Computed values

Compound, Symmetry, System, Method, Remark, Result, experimental value
ZnSe, -, -, PET-OMAD-S (machine-learned potential), -, modulus of rigidity (Hill average) 27.93 GPa; isotropic Young's modulus in the Voigt–Reuss–Hill (VRH) scheme 72.91 GPa; C11 85.27 GPa; C12 50.92 GPa; C44 38.69 GPa; polycrystalline Poisson's ratio ν (Hill average) 0.305, "shear modulus 28.9 GPa (polycrystal, ultrasonic pulse-echo overlap), Young's modulus 67.2 GPa (cubic), C11 89.5 GPa (zinc blende), C12 48.8 GPa (cubic ZnS structure), C44 44.1 GPa (cubic ZnS structure), Poisson's ratio 0.28 (sphalerite, CVD material)"
layered LiCoO2, R-3m, +0.75% biaxial strain in the (0001) plane, PBEsol, -, energy relative to the unstrained structure 1.025 meV/atom; mean biaxial stress (tension positive) 3.173 GPa, -
TiN, -, at 5 GPa, PBEsol, -, bulk modulus 323 GPa, TiN (Fm-3m) at ambient pressure: bulk modulus 277 GPa
CuPt-type In0.5Al0.5P, -, -, PET-OMAD-S (machine-learned potential), -, ΔE_f -0.4 eV per atom, -
Ta3TiC4, P4/mmm, -, LDA+SOC, doubtful: it includes the strain energy of another functional's geometry, ΔE_f -0.7 eV per atom, -
InP, -, at 4 GPa, GW (G₀W₀@PBE), -, calculated min. direct gap 1.619 eV, "InP (zinc-blende, F-43m) at ambient pressure: band gap 1.29 eV"
B2 TiRu, Pm-3m, -, LDA, -, volume 14 Å³ per atom, volume 14.47 Å³/atom (diffraction)
Ru2IrNi, P-6m2, -, PBEsol, -, bulk modulus 322 GPa, -
CdCO3, R-3c, on the lattice of ZnCO3, PBE, -, calculated band gap E_g 3.7 eV, -
HfSiO4, I41/amd, -, RPBE, -, hole conductivity effective mass (directional harmonic mean) 2.286 mₑ, -
delta-Al3Ni2, -, at 6 GPa, PBE, -, volume 13 Å³ per atom, -
half-Heusler TiNiSb, -, -, PBEsol, without LO-TO splitting, maximum zone-center phonon frequency (no LO-TO splitting) 227 cm⁻¹, -
9R Li, R-3m, +1.12% shear strain between [11-20] and [0001], r2SCAN, -, calculated band gap E_g 0.0 eV, "unstrained Li (R-3m): band gap 0 eV (a metal, no gap)"
D019 Ti3Al, -, on the lattice of Ti3Sn, r2SCAN, -, average nearest-neighbor distance 2.885 Å; average nearest-neighbor distance at the 12-coordinate Al site 2.922 Å, -
antifluorite Na2O, -, -, PET-MAD-S 1.6 (machine-learned potential), -, Tr(κ_L)/3 at 300 K 9.747 W/(m K); lattice thermal conductivity (κ_xx + κ_yy + κ_zz)/3 at 300 K with one isotope per element 9.748 W/(m K), -
CaH2, Fm-3m, -, r²SCANh, -, calculated min. direct gap 4.173 eV, -